Simulation summary

In the lab, ZnTe (F-43m) shows an electronic permittivity of 7.28 (300 K). When hexagonal zinc telluride (P6_3mc) is calculated with DFT (r2SCAN), the electronic permittivity by r2SCAN is 7.64. When CdIn2S4 (Fd-3m) is measured, the electronic permittivity is 6.5. When cubic cadmium indium sulfide is calculated with DFT (r2SCAN), the electronic permittivity by r2SCAN is 6.36. When GaSe (P-6m2) is measured, the electronic permittivity is 7.45 (in the basal plane, infrared channel spectra). When GaSe (P-6m2) is calculated with DFT (r2SCAN), the electronic permittivity by r2SCAN is 6.86. When indium vanadate (C2/m) is calculated with DFT (r2SCAN), the electronic permittivity by r2SCAN is 5.17. We ran DFT (r2SCAN) on MgZn2O3 (Immm) and found that its electronic permittivity by r2SCAN is 4.10. When LuZrO3F (P2_1) is calculated with DFT (r2SCAN), the electronic permittivity by r2SCAN is 4.08. When LiBe4In4Al5Si6N20 (Pc) is calculated with DFT (r2SCAN), the electronic permittivity by r2SCAN is 4.68. We ran DFT (r2SCAN) on Mg4Nb2O9 (P-3c1) and found that its electronic permittivity by r2SCAN is 3.80.